[r2SCAN meta-GGA] Ga8P3As3Sb2 (Amm2), neutral vacant As site (site 1 of 2), 32-atom supercell: mean outward shift of the defect site's first shell of neighbours = -0.216 Å, largest shift of a host atom = 1.056 Å
[r²SCAN+rVV10] TiMo3Se7Te (P1): density of states within about 0.4 eV of the Fermi level = 0.373 states/eV per atom
[BEEF-vdW] Hf5In (P-62m): density of states within about 0.2 eV of the Fermi level = 0.723 states/eV per atom
[DFT (PBEsol)] La3Bi7 (Cmmm), (100)-oriented surface, thickness t = 9.7 Å: surface energy = 0.56 J/m²
[PET-OMAD-S (machine-learned potential)] Ca2InBi5 (I4/mmm), neutral In-on-Bi antisite (next to 8 Bi and 4 Ca), 32-atom cell, from the pure elements: defect formation energy = 0.02 eV
[HSE06 hybrid DFT] chalcopyrite CuGaSe2, Ga-site Mo, with 12.5% molybdenum: calculated widest gap near the Fermi level = 0.945 eV, calculated gap between filled and empty levels = 0.945 eV, net spin moment of the cell = 1 μB, largest spin moment on one atom = 0.838 μB [lab value: undoped CuGaSe2 (I-42d): band gap = 1.6 eV]
[DFT (PBEsol)] YTi2Ga2 (I4/mmm), (100)-oriented surface, thickness t = 4.0 Å: density of states within about 0.2 eV of the Fermi level = 1.139 states/eV per atom, spin polarisation near the Fermi level = 15.03 %, largest spin moment on one atom = 0.849 μB
[DFT (PBEsol)] In4GaAs3Sb2 (R3m): lowest optical phonon at the zone centre (negative if imaginary) = 25.92 cm⁻¹
[r2SCAN meta-GGA] Bi2O3 (P31c): mean electron mass = 0.34 electron masses
[HSE06 hybrid DFT] LaRhGa (P4/nmm), Ga-site Zn, 1 in every 8 substituted: substitution energy = 0.86 eV
[HSE06 hybrid DFT] Y4RuIr2 (R-3m), neutral Y-on-Ru antisite, 28-atom supercell: density of states within about 0.4 eV of the Fermi level = 0.497 states/eV per atom
[r2SCAN meta-GGA] Mg2SiTe4 (I-42m), As substituting for Te, 1 in 20: calculated gap between filled and empty levels = 0.867 eV
[r2SCAN meta-GGA] V2O5 (C2/m), two-dimensional structure, 1 monolayer (remark: doubtful: it includes the strain energy of another functional's geometry): energy of formation = -2.42 eV per atom
[HSE06 hybrid DFT] thortveitite (Sc2Si2O7) (C2/m): volume = 11.5 Å³ per atom [lab value: volume = 11.47 Å³/atom (diffraction)]
[BEEF-vdW] Bi3Se4 (R-3m): density of states within about 0.4 eV of the Fermi level = 0.369 states/eV per atom
[DFT (PBEsol)] LiAgMn2Zr2S8 (Imm2) (remark: not the ground state): largest spin moment on one atom = 3.394 μB, energy of mixing from LiMnZrS4 and AgMnZrS4 in the Imma structure = -0.450 meV/atom
[PET-MAD-S 1.6+D3(BJ) (machine-learned potential)] BSe (P-3m1), two-dimensional structure, 2L: cleavage energy = 0.37 J/m²
[r2SCAN meta-GGA] V2CdBr6, vanadium-site Hf in a sheet, 1 in every 10 substituted (remark: doubtful): electron affinity = 3.35 eV
[DFT (PBEsol)] ZrMn6Ge6 (P6/mmm), (10-11)-oriented surface, thickness t = 7.7 Å: mean distance to the nearest neighbour = 2.477 Å, distance between the film's outermost nuclei = 6.365 Å, shortest distance between two atoms = 2.393 Å
[r2SCAN meta-GGA] FeNiRh4S8 (F-43m): reflectance at 589 nm = 44.42 %, refractive index at 589 nm = 3.369, extinction coefficient at 589 nm = 2.271, refractive index at 193 nm = 1.641, extinction coefficient at 193 nm = 1.667
[HSE06 hybrid DFT] BiFeO3 (R-3): calculated widest gap near the Fermi level = 3.033 eV, calculated gap between filled and empty levels = 3.033 eV, largest spin moment on one atom = 4.206 μB [lab value: BiFeO3 (rhombohedrally distorted perovskite, R3c): ordered moment = 4.11 μB (single crystal, for Fe)]
[HSE06 hybrid DFT] Ba8Sr6Ir (R-3), K substituting for Ba (12-fold site), 1 in 16: density of states within about 0.4 eV of the Fermi level = 1.012 states/eV per atom
[BEEF-vdW] Ba2MgCd (P4/mmm): volume = 40.3 Å³ per atom
[r²SCAN+D4] stannite Cu2CdSiTe4 (I-42m), Te-site Br, 1 in every 16 substituted: net spin moment of the cell = 1 μB, largest spin moment on one atom = 0.301 μB